Calculated properties

Crystal & Space group & lab value & Functional & Computed E_gap [eV] \\
\hline
ReRaN3 & C2/c, no. 15 & - & r2SCAN meta-GGA & 1.89 \\
CaNiSi & C2/m & - & r2SCAN meta-GGA & 0.00 \\
half-Heusler TaFeSb & F-43m & band gap = 0.53 eV (room-temperature FTIR reflectance) & HSE06 hybrid DFT & 1.59 \\
Zn6HfSc5 & Cmmm, no. 65 & - & r2SCAN meta-GGA & 0.00 \\
SnCsBO3 & P213, no. 198 & - & HSE06 hybrid DFT & 4.38 \\
HgYKSe3 & Cmcm, no. 63 & - & HSE06 hybrid DFT & 2.21 \\
CuCs5PoO2 & P4/mmm, no. 123 & - & r2SCAN+rVV10 & 0.66 \\
Zn2Co2B & P4/mbm, no. 127 & - & r2SCAN meta-GGA & 0.00 \\
HgCuSBr & Pmma, no. 51 & - & HSE06 hybrid DFT & 1.90 \\
UAg2LiCl8 & P2/m, no. 10 & - & HSE06 hybrid DFT & 1.81 \\
Cs3K2CuSb2 & R-3m & - & HSE06 hybrid DFT & 1.88 \\
MgFePd2 & P4/mmm & - & HSE06 hybrid DFT & 0.00 \\
BiSnAu2 & R-3m, no. 166 & - & r2SCAN meta-GGA & 0.00 \\
VFeSe2 & P-4m2, no. 115 & - & HSE06 hybrid DFT & 0.00 \\
PdIrLaP2 & P4/nmm, no. 129 & - & HSE06 hybrid DFT & 0.00 \\
Cu2Gd2O2TeSe & P4mm, no. 99 & - & r2SCAN meta-GGA & 1.47 \\
vivianite (Fe3(PO4)2·8H2O) & - & - & HSE06 hybrid DFT & 3.90 \\
ordered Sr0.5Ca0.5Y2S4 & R3m, no. 160 & - & HSE06 hybrid DFT & 3.46 \\
Cr3Sr5O12Cl & P63, no. 173 & - & HSE06 hybrid DFT & 2.29 \\
SrPtNpO6 & P-31c & - & HSE06 hybrid DFT & 2.93 \\
C18H28MnN6O2S2 & P-1 & - & HSE06 hybrid DFT & 3.96 \\
α-PbO2-type tin dioxide & Pbcn, no. 60 & SnO2 (Pbcn): band gap = 3.74 eV (film, optical transmission) & HSE06 hybrid DFT & 3.13 \\
TiMgTlCl6 & Cc, no. 9 & - & HSE06 hybrid DFT & 2.67 \\
ScWC2 & P63/mmc & - & r2SCAN meta-GGA & 0.00 \\